Ti2AlN [P6_3/mmc]
functional: optB88-vdW
G_iso: 116 GPa
Young's modulus of a randomly oriented polycrystal: 280 GPa
isotropic Poisson's ratio: 0.201
C11: 307 GPa
C12: 68.6 GPa
C13: 92.3 GPa
experimental value: shear modulus 120 GPa (speed of sound), Young's modulus 286 GPa (MAX phase, hexagonal), Poisson's ratio 0.18 (MAX phase, hexagonal)

cubic gallium phosphide, based on the r2SCAN crystal structure
functional: HSE06 with spin-orbit coupling
theoretical band gap E_g: 2.23 eV
experimental value: band gap 2.25 eV (zincblende, 300 K)

Ba2TbNbO6 [I4/m]
functional: PBEsol
ion-clamped dielectric constant: 4.92

double perovskite Ba2MgWO6 [Fm-3m]
functional: LDA
remark: without LO-TO splitting
highest optical phonon frequency at Γ: 825 cm^-1
experimental value: highest zone-centre phonon 812 cm⁻¹ (powder, Raman)

CaTa4O11 [P6_322]
functional: r2SCAN+D3
lattice constant a: 6.207 Å
unit cell dimension c: 12.264 Å
experimental value: a = 6.213, c = 12.265 Å (powder, Guinier X-ray diffraction)

Ca4Al6WO16 [I-43m]
functional: LAK
bulk modulus B: 91 GPa
experimental value: Ca4Al6WO16 (sodalite type): bulk modulus 59 GPa

cubic cesium tin trichloride, geometry optimized at the r²SCAN+rVV10 level
functional: G0W0@r2SCAN
theoretical band gap E_g: 2.00 eV
experimental value: band gap 2.83 eV (cubic perovskite, powder, 300 K, UV-visible diffuse reflectance)

1T-tin disulfide
functional: r2SCAN0
C33: 11.6 GPa
C44: 3.9 GPa
C66: 49.5 GPa
experimental value: C33 39 GPa (2H (also labelled 1T), trigonal berndtite, single crystal, 295 K, rho*v_L^2 from time-domain Brillouin scattering velocity)

rubidium iron molybdate (RbFeMo2O8) [P-3m1]
functional: r2SCAN+rVV10
cohesive energy per atom: 5.47 eV per atom

chromium(III) oxychloride (CrOCl) [Pmmn], r2SCAN+U+rVV10 relaxed structure
functional: B3LYP
theoretical band gap E_g: 3.49 eV
experimental value: band gap 2.8 eV (bulk)

plattnerite (lead dioxide)
functional: SCAN
formation enthalpy: -0.84 eV per atom
experimental value: formation enthalpy -276.6 kJ/mol (tetragonal, 293 K)

HgCr2S4 [Fd-3m]
functional: B3LYP
spin moment per Cr atom: 2.87 Bohr magnetons
experimental value: ordered moment 2.71 μB (for Cr, 4.2 K)

LaPt [Cmcm]
functional: rev-vdW-DF2
formation enthalpy: -1.20 eV per atom
experimental value: formation enthalpy -199 kJ/mol (298 K, high temperature calorimetry)

FeSi2 [Cmce]
functional: rVV10
formation enthalpy: -0.32 eV per atom
experimental value: formation enthalpy -18.6 kcal/mol (298 K)

Pr2Te4O11 [C2/c]
functional: revPBE
lattice constant a: 13.030 Å
cell length b: 5.384 Å
unit cell dimension c: 17.337 Å
beta: 102.15 °

otavite (cadmium carbonate) [R-3c]
functional: HSEsol
bulk modulus B: 111 GPa
experimental value: bulk modulus 97 GPa (calcite structure, powder, 300 K, high-pressure energy-dispersive XRD)

RbCaF3 [Pm-3m]
functional: r2SCAN+D4
bulk modulus B: 56 GPa
experimental value: bulk modulus 50.33 GPa (cubic perovskite, 298 K, adiabatic, from single-crystal elastic constants, ultrasonic pulse)

strontianite (strontium carbonate) [Pnma]
functional: PBE+D3
bulk modulus B: 61 GPa
experimental value: bulk modulus 59 GPa (strontianite (aragonite type), single crystal, 298 K, adiabatic, from single-crystal stiffnesses, Brillouin spectroscopy)

Li2WO3(TeO3) [P2_1/c]
functional: SCAN
V/N: 12.1 Å3/atom
experimental value: volume 12.21 Å³/atom (293 K, diffraction)

zinc germanate (Zn2GeO4) [R-3]
functional: vdW-DF-cx
theoretical smallest direct gap: 2.12 eV
experimental value: band gap 4.9 eV (300 K)

green phase BaHo2CuO5
functional: r2SCAN+D3
remark: 4f moments left out
spin moment per Cu atom: 0.63 Bohr magnetons

Bi3O4Cl [C2/c]
functional: HSE06
formation enthalpy: -1.18 eV per atom

zircon-type ScPO4 [I41/amd]
functional: revPBE+D3
remark: the highest of several in any direction
long-wavelength LO phonon frequency ω_LO: 1171 cm^-1

double perovskite barium yttrium tantalate [Fm-3m]
functional: r2SCAN, corrected for spin-orbit coupling
formation enthalpy: -3.48 eV per atom